First-principles data

δ-SnAu, -2% uniaxial strain along [1-100] by PET-OMAD-S (machine-learned potential) -> mean atomic volume 22.4 Å3/atom [observed: unstrained SnAu (P63/mmc): volume 22.35 Å³/atom (diffraction)]
Sn₃SiO₈ (R3̄) by PBEsol -> hole effective mass (harmonic mean over directions) 2.218 m₀, Voigt–Reuss–Hill shear modulus 116.8 GPa, modulus of elasticity (Hill average) 300.4 GPa, elastic constant C11 417.2 GPa, elastic constant C12 174.8 GPa
GeSn₅N₈ (Pm) by PBE+D3(BJ) (remark: doubtful: it includes the strain energy of another functional's geometry) -> enthalpy of formation 0.19 eV per atom
VCo₃AsO₈ (C2/m) by r²SCAN -> total magnetic moment per atom 0.00 μB/atom
MoSeTe, 2D sheet by HSE06 (remark: doubtful) -> ionization energy 5.91 eV
Cr₂F₅ (C2/c) by PBE -> a-axis length 8.120 Å, b 7.516 Å, cell length c 7.211 Å, volumetric mass density 3.517 g/cc, average nearest-neighbor distance 1.937 Å, conventional-cell β 121.4 degrees [observed: a = 7.773, b = 7.54, c = 7.44 Å (single crystal, 295 K, single-crystal diffraction, on the paper's own axes)]
Mn3AlC (Pm-3m), no spin by TPSS -> electronic density of states near the Fermi level (within about 0.4 eV) 1.561 states/eV per atom
AsNbO4 (Pna21), +2.4% uniaxial strain along [001], other dimensions held by MACE-MPA-0 (machine-learned potential) -> strain energy per atom 3.190 meV per atom, longitudinal stress in uniaxial tension (+) or compression (−) 2.847 GPa
Mo₂VS₃Se₃ (P3m1) by optB88-vdW -> electronic density of states near the Fermi level (within about 0.2 eV) 0.183 states/eV per atom, DOS spin polarization near EF -50.29 %, highest spin moment of any atom 0.840 Bohr magnetons
Nb₂S₅ (I4/mmm) by PBE -> volumetric mass density 2.377 g/cc, average nearest-neighbor distance 2.334 Å, a-axis length 6.492 Å, cell length c 11.47 Å, mean S-site bond distance (CN = 2) 2.352 Å
V₃Ta₃B₈ (Cm) by LDA (remark: doubtful: it includes the strain energy of another functional's geometry) -> enthalpy of formation -0.82 eV per atom
cubic BaCl2 (Fm-3m) by GW (G0W0 from PBE) -> calculated band gap 7.71 eV